LaPt$_{3}$Al$_{2}$ in Cmcm, neutral point defect $\mathrm{La_{Al}}$, 24-atom simulation cell, with respect to the elemental phases | optB88-vdW (remark: doubtful: it includes the strain energy of another functional's geometry) | formation energy 2.27 eV
Ta5W6Mo in Immm, (001) surface, 6.8 Å film | HSEsol | DOS within ~0.2 eV of E$_{F}$ 0.760 states/eV per atom
HfSnPtSe6, sheet | r²SCAN | valence band maximum below the vacuum level 6.08 eV
Ag$_{2}$V$_{3}$S$_{6}$Se(10$\bar{1}$0) surface in P$\bar{6}$2m, film 9.4 angstroms in thickness | GGA-PBEsol | workfunction 4.67 eV
Ga3Al4BN8 in Cm, neutral Al vacancy (site 3 of 3), 32-atom cell | GGA-PBEsol (remark: doubtful: the cell, or its vacuum, may be too small for this result) | calculated widest band gap in the vicinity of the Fermi level 2.190 eV | calculated occupied-unoccupied gap 0.540 eV
Pb$_{4}$SnSeTe$_{4}$ in R$\bar{3}$m, point defect $\mathrm{Ge_{Sn}}$, site fraction 1/4 | r²SCAN | ΔE$_{sub}$ 0.69 eV
Sc$_{2}$InN$_{3}$(010) surface in C2/c, film 14.4 angstroms in thickness | GAM | CBM depth below vacuum 3.58 eV
CuAgIn$_{2}$Sb$_{2}$S$_{8}$ in Imm2 | BEEF-vdW | DOS within ~0.4 eV of E$_{F}$ 0.337 states/eV per atom | mixing energy relative to AgInSbS$_{4}$ and CuInSbS$_{4}$ in the Imma structure 4.493 meV atom⁻¹
Hf$_{2}$TiV$_{2}$S$_{10}$ in P$\bar{3}$m1, neutral point defect $\mathrm{Vac_{S}}$ (site 2 of 5), 45-atom simulation cell, with respect to the elemental phases | HSE (remark: doubtful: it includes the strain energy of another functional's geometry) | formation energy 1.84 eV
CaTi$_{2}$Ga$_{4}$ in I4/mmm | HSE | bulk modulus K 89 GPa
In$_{7}$GaAs$_{5}$Sb$_{3}$ in Pm, neutral point defect $\mathrm{V_{As}}$ (site 5 of 5), 32-atom simulation cell, with respect to the elemental phases | SOGGA (remark: doubtful: it includes the strain energy of another functional's geometry) | formation energy 2.25 eV
WSTe in Pmma | HSE06+D3 | calculated lowest direct bandgap 1.507 eV
Ti$_{5}$C$_{4}$O(001) surface in Immm, film 22.8 angstroms in thickness | GGA-PBEsol | surface formation energy 3.71 J m-2
Li$_{2}$SOH$_{2}$ in Pmn2$_{1}$ | GGA-PBEsol | average electronic part of the relative permittivity 3.217 | polarization-averaged long-wavelength refractive index 1.794
ZrPd2Cu in I4/mmm, (100) surface, 7.9 Å film | r²SCAN | mean nearest-neighbour (NN) spacing 2.739 Å | film thickness (nucleus to nucleus) 5.970 Å | min. internuclear distance 2.704 Å
AgTl$_{2}$CrCl$_{6}$ in C2/m, neutral point defect $\mathrm{Cr_{i}}$, 30 atoms per supercell | r2SCAN+rVV10 | M$_{tot}$ per cell 15 μB | maximum local spin moment 3.459 μB
La$_{2}$Y$_{4}$Li$_{5}$Ag in I4/mmm | PET-OMat-S (machine-learned potential) | E$_{f}$ 0.05 eV/atom
RuIr4Co3 in P4/mmm, (110) surface, 3.7 Å film | GGA-PBEsol | workfunction 5.37 eV
Y$_{6}$FeIn$_{2}$ in P$\bar{6}$2m, point defect $\mathrm{Ga_{In}}$, site fraction 1/6 | r²SCAN | length of lattice vector a 8.547 Å | c 3.952 Å | avg. dopant–NN distance (9 neighbors) 3.203 Å | relative change in volume per atom -1.127 %
Be$_{3}$HgTeS$_{3}$ in R3m | HSE | transverse elastic wave velocity in the polycrystal 2.750 km/s | Debye temperature from elastic constants 342.7 K
beta-silicon nitride | r²SCAN | average volume per atom 10.4 Å3/atom [measured: volume = 10.40 Å³/atom (295 K, diffraction)]
CoCr$_{2}$Se$_{4}$(001) surface in C2/m, film 5.4 angstroms in thickness | GGA-PBEsol | DOS within ~0.2 eV of E$_{F}$ 0.899 states/eV per atom
Pd$_{2}$P(010) surface in Cmc2$_{1}$, film 8.3 angstroms in thickness | GGA-PBEsol | workfunction 5.15 eV
Zr2PdNi3Al2 in P3m1, neutral Ni-on-Al antisite (next to 6 Ni), 32-atom cell, from the pure elements | optB88-vdW (remark: doubtful: it includes the strain energy of another functional's geometry) | formation energy 1.25 eV
SrIr$_{2}$Si$_{2}$, (100) thin film, around 8 Å in thickness, indices relative to the ordered structure's axes, outermost Ir exchanged for Ru | HISS | calculated E$_{gap}$ 0.00 eV
Y$_{2}$Ni$_{4}$CuAs$_{3}$ in P$\bar{4}$m2 | MS1 | DOS within ~0.4 eV of E$_{F}$ 0.530 states/eV per atom
MgCu2SiS4 in Pmn21, Lu substituting for Mg, 1 in 4 | GGA-PBEsol (remark: doubtful: the moment doesn't fit the electron count, so bands are partly filled on this k-mesh) | M$_{tot}$ per cell 0.873 μB | maximum local spin moment 0.105 μB
ZrRh8Sb2 in Immm | GGA-PBEsol | bulk modulus K 203 GPa
V$_{3}$AlC$_{2}$ in P6$_{3}$/mmc | GGA-PBEsol | DOS within ~0.4 eV of E$_{F}$ 0.497 states/eV per atom
R-Nb2O5 in C2/m, (010) surface, 7.6 Å film | GGA-PBEsol | valence band maximum below the vacuum level 6.54 eV [measured: Nb2O5 (phase not stated): ionisation energy = 7.79 eV]
Zr$_{2}$AgSe$_{4}$ in I4$_{1}$/amd | HSE | DOS within ~0.4 eV of E$_{F}$ 0.375 states/eV per atom
Pt$_{5}$Al(10$\bar{1}$0) surface in P$\bar{6}$2m, film 16.6 angstroms in thickness | GGA-PBEsol | workfunction 5.35 eV